DFT results

Within optB88-vdW, Hg7InS6Cl5 [P-1] is found to have a mean atomic volume of 26.1 A^3/atom. Measurements on it find a volume of 25.02 Å³/atom (293 K, diffraction).

LaRh [Cmcm, #63] was studied in DFT (PBEsol), where its mean atomic volume equals 22.6 A^3/atom.

Within vdW-DF-cx, chalcopyrite CuInS2 is found to have a mean atomic volume of 21.0 A^3/atom. Experimentally, it has a volume of 21.20 Å³/atom (diffraction).

Within SCAN, WB4 [P6_3/mmc, #194] is found to have a mean atomic volume of 8.2 A^3/atom.

NaCl-type LuN was studied in BEEF-vdW, where its mean atomic volume equals 13.7 A^3/atom. As measured, it has a volume of 13.53 Å³/atom (diffraction).

Within DFT (PBEsol), HgIn2S4 thiospinel is found to have a mean atomic volume of 23.0 A^3/atom. In the lab, HgIn2S4 (Fd-3m) shows a volume of 22.57 Å³/atom (diffraction).

Within r2SCAN meta-GGA, NdIr2 [Fd-3m, #227] is found to have a mean atomic volume of 18.6 A^3/atom. As measured, it has a volume of 18.33 Å³/atom (diffraction).

Within DFT (PBEsol), chalcopyrite AgGaS2 [I-42d] is found to have a mean atomic volume of 21.0 A^3/atom. As measured, it has a volume of 21.30 Å³/atom (diffraction).

Within DFT (PBE), monoclinic GeP [C2/m] is found to have a mean atomic volume of 24.5 A^3/atom. In the lab, GeP (C2/m) shows a volume of 20.75 Å³/atom (90 K, diffraction).

Li2In2GeS6 [Cc, #9] was studied in AM05, where its mean atomic volume equals 22.9 A^3/atom. In the lab, it shows a volume of 22.29 Å³/atom (296 K, diffraction).

rocksalt ThN was studied in DFT-LDA, where its mean atomic volume equals 16.6 A^3/atom. In experiments on ThN (Fm-3m), the volume is 17.07 Å³/atom (diffraction).

BiSeI [Pnma] was studied in DFT (PBE) (remark: it relaxed far from the starting structure), where its mean atomic volume equals 38.0 A^3/atom. As measured, it has a volume of 32.34 Å³/atom (293 K, diffraction).

Within revPBE+D3, SmPd2Al3 [P6/mmm, #191] is found to have a mean atomic volume of 17.2 A^3/atom. When SmPd2Al3 (P6/mmm) is measured, the volume is 17.76 Å³/atom (diffraction).

Within HSE06+D3, Cu2ZnGeSe4 [I-4, #82] is found to have a mean atomic volume of 21.1 A^3/atom. As measured, Cu2ZnGeSe4 (I-42m) has a volume of 21.73 Å³/atom (diffraction).

Within r²SCAN0, wolframite NiWO4 is found to have a mean atomic volume of 10.5 A^3/atom. Experimentally, it has a volume of 10.65 Å³/atom (diffraction).

Ru2VSi [Fm-3m, #225] was studied in PET-OMATPES (a learned potential that was trained on r²SCAN), at its own relaxed structure and not DFT's, where its mean atomic volume equals 12.9 A^3/atom.

Within DFT-LDA, MnPSe3 [R-3, #148] is found to have a mean atomic volume of 19.3 A^3/atom.

vacancy-ordered double perovskite Cs2TeBr6 was studied in r²SCANh, where its mean atomic volume equals 37.5 A^3/atom. In experiments on it, the volume is 35.71 Å³/atom (diffraction).

Within revPBE, SbAs [R3m, #160] is found to have a mean atomic volume of 27.8 A^3/atom. Experimentally, SbAs (R-3m) has a volume of 25.35 Å³/atom (diffraction).

Within HSE06 hybrid DFT, jadarite NaLiHSiB3O8 is found to have a mean atomic volume of 10.0 A^3/atom. In experiments on NaLiHSiB3O8 (P21/c), the volume is 9.90 Å³/atom (298 K, diffraction).

CoSb3 [Im-3, #204] was studied in r2SCAN meta-GGA, where its mean atomic volume equals 23.2 A^3/atom. Experiment gives it a volume of 23.05 Å³/atom (diffraction).

Within PBE+D3, BaGd2ZnO5 [Pnma, #62] is found to have a mean atomic volume of 14.2 A^3/atom. Measurements on it find a volume of 14.34 Å³/atom (diffraction).

Within BEEF-vdW, wulfenite (PbMoO4) [I41/a] is found to have a mean atomic volume of 15.9 A^3/atom. When it is measured, the volume is 14.88 Å³/atom (diffraction).

L12 NbRh3 was studied in OFR2, where its mean atomic volume equals 14.3 A^3/atom. When NbRh3 (Pm-3m) is measured, the volume is 14.34 Å³/atom (diffraction).

cubic GaSb was studied in revPBE+D3, where its mean atomic volume equals 28.4 A^3/atom.

Within r2SCAN meta-GGA, alpha-CaSiN2 is found to have a mean atomic volume of 12.0 A^3/atom. In the lab, CaSiN2 (Pbca) shows a volume of 12.11 Å³/atom (150 K, diffraction).

Within r2SCAN meta-GGA, CuAlTe2 [I-42d] is found to have a mean atomic volume of 27.6 A^3/atom.

La2Ti2O7 [P21] was studied in DFT (PBE), where its mean atomic volume equals 13.0 A^3/atom. In experiments on it, the volume is 12.65 Å³/atom (diffraction).

LaNi12B6 [Cmc2_1, #36] was studied in LAK, where its mean atomic volume equals 10.6 A^3/atom. Experiment gives it a volume of 10.37 Å³/atom (diffraction).

B1 CeN was studied in r²SCAN+rVV10, where its mean atomic volume equals 16.2 A^3/atom. Experimentally, it has a volume of 15.73 Å³/atom (diffraction).

orthorhombic SiSe2 [Ibam, #72] was studied in r²SCANh, where its mean atomic volume equals 30.6 A^3/atom. As measured, SiSe2 (Ibam) has a volume of 28.25 Å³/atom (diffraction).

CeWO4Cl [Pc] was studied in RPBE, where its mean atomic volume equals 17.4 A^3/atom. Experimentally, it has a volume of 15.78 Å³/atom (298 K, diffraction).